compound, space group, system, method, remark, result, observed
Ti₄PtNiAl₆, Imm2, "under biaxial strain of +1% in the (001) plane, other dimensions fixed", EAM (force field), -, strain energy per atom 2.192 meV atom⁻¹; average in-plane stress (tensile positive) 2.004 GPa, -
La₂Pd₄In₃Si, P4̄m2, -, r²SCAN, -, formation energy -0.7 eV/atom, -
Ti₂NbSb, Ama2, -, HSE, doubtful: it includes the strain energy of another functional's geometry, formation energy -0.4 eV/atom, -
Nb₂Ti₄Co₃, P3̄m1, -, SevenNet-l3i5 (machine-learned potential), -, average volume per atom 15 A^3/atom, -
CH₇N₇O₄, Pc, -, EV93, doubtful, electron band mass 7.28 m_e, -
Mo4AlGeC2, P-6m2, +2.4% biaxial strain in the (10-10) plane, HSEsol, -, D(E) averaged from about 0.2 eV below to about 0.2 eV above E_F 0.444 states/eV per atom; strain energy per atom 19.58 meV atom⁻¹; average in-plane stress (tensile positive) 9.642 GPa, -
Ba₂NiAs₂, I4/mmm, -, GGA-PBEsol, -, net magnetic moment μ 0.2 Bohr magnetons per atom, -
WMo₂S₂Se₂Te₂, P3m1, under biaxial strain of -2% in the (0001) plane, r2SCAN+D3(BJ), -, average volume per atom 21 A^3/atom, -
SnGeO₃, Cmcm, -, TM, -, average volume per atom 12 A^3/atom, -
HfZr₂S₃Se₃, R3, -, HSE06+D3(BJ), -, theoretical band gap E_g 1.4 eV, -
Bi₂YS₄Cl, C2/m, P = 0.5 GPa, M06-HF, -, theoretical band gap E_g 6.9 eV, -
LiIr₂AgO₆, R3, under uniaxial strain of +2% in the [112̄0] direction, GGA-PBEsol, -, mean transverse strain ε_trans -0.854 %, -
In₂PSb, P3m1, -, PET-MAD-S 1.6 (machine-learned potential), -, "elastic modulus C44 19.86 GPa; Poisson's ratio ν_H in the Hill approximation 0.301; calculated Vickers hardness (empirical relation) 3.580 GPa; polycrystalline longitudinal elastic wave velocity v_l 3.976 km/s; speed of sound (shear waves, polycrystal) 2.121 km/s; Debye temperature derived from elastic moduli 226.7 K", -
C₅H₃BrOS, P2₁/c, -, HSE06+D3, -, unit-cell parameter a 4.325 Å; b 8.409 Å; cell length c 17.21 Å; ρ 2.028 g cm⁻³; mean nearest-neighbor separation 1.279 Å; angle between the a and c axes of the conventional cell 91.37 deg, "a = 4.117, b = 8.493, c = 17.163 Å (single crystal, 100 K, single-crystal diffraction, on the paper's own axes)"
CdWN₂, P6₃/mmc, in the ZnWN₂ lattice, LDA, -, electron band mass 0.55 m_e, -
WAu₇, Fm3̄m, -, mBEEF, -, formation energy 0.4 eV/atom, -
Pb2MnTe4, R-3m, -, r²SCAN, -, net magnetic moment μ 0.5 Bohr magnetons per atom, -
C₄H₆N₄O₃Se₂, P1̄, -, SevenNet-l3i5+D3(BJ) (machine-learned potential), -, average volume per atom 12 A^3/atom, -
MgGeN₂, R3̄m, "uniaxial [11̄00] strain of +1%, laterally clamped", r2SCAN+D3(BJ), -, "strain energy per atom 1.411 meV atom⁻¹; uniaxial stress (+ tensile, − compressive) 4.801 GPa", -
Sn₅S₂SeTe₂, C2/m, in the Pb₅S₂SeTe₂ lattice, HSE, -, "theoretical direct gap E_g,dir 0.342 eV", -
FeCo6Sb, P4/mmm, -, LDA (VWN), -, theoretical band gap E_g 0.0 eV, -
La₂PtAs₂, P6₃/mmc, under biaxial strain of +1.5% in the (0001) plane, HSE, -, D(E) averaged from about 0.2 eV below to about 0.2 eV above E_F 0.057 states/eV per atom, -
pyrite-type PtN₂, -, under uniaxial strain of +1% in the [001] direction, LAK, -, electron band mass 0.59 m_e, -
Sr₂Cu₂O₅, Pbam, under uniaxial strain of +2.4% in the [100] direction, r²SCAN, -, maximum distance from Cu to its first-shell neighbors 2.112 Å; mean transverse strain ε_trans -0.604 %, -